Simulation summary

r2SCAN meta-GGA gives TaNiIr2 in Cmcm a formation energy of -0.58 eV per atom. r2SCAN meta-GGA predicts that Ag3Cu2Au3S4 in R-3m (remark: the crystal is unstable) has an energy given off on taking up O2 of 3.42 eV per molecule. HSE06 hybrid DFT predicts that Al2CrSe4 in I4/m has a calculated least direct gap of 3.24 eV. r2SCAN+U gives NaCaMnO4 in Imma a calculated band gap of 1.91 eV. GW (G0W0 from r2SCAN) gives BaCd2P2 in P-3m1 (start: r²SCAN) a calculated band gap of 1.54 eV. In experiments on it, the band gap is 1.46 eV (powder, photoluminescence). r2SCAN meta-GGA gives Ba2Cr3O4Cl2 in I4/mmm (remark: the magnetic order is undecided) a largest atomic moment of 2.89 μB and a magnetisation of 0.00 T. r2SCAN meta-GGA gives CuCN2 in Cmcm a formation energy of 0.31 eV per atom. the learned potential PET-OMATPES, at its own relaxed structure and not DFT's gives PbU2O4F4 in C2/m a volume in a learned potential, at its own relaxed structure of 15.82 Å³ per atom, a formation energy in a learned potential, at its own relaxed structures of -3.347 eV per atom and an energy above rivals in a learned potential, at its own relaxed structures of 17 meV per atom. r2SCAN meta-GGA predicts that Sr2HfSnN4 in R-3m has a net magnetic moment of 0.00 μB per atom. r2SCAN meta-GGA gives CsNaCu6S4 in R3m a net magnetic moment of 0.00 μB per atom. DFT (PBE) gives RbNbN2 in R-3m a shear modulus of 82 GPa and a Young's modulus of 200 GPa. r2SCAN meta-GGA gives LaRh4In4 in P4/nmm a formation energy of -0.60 eV per atom.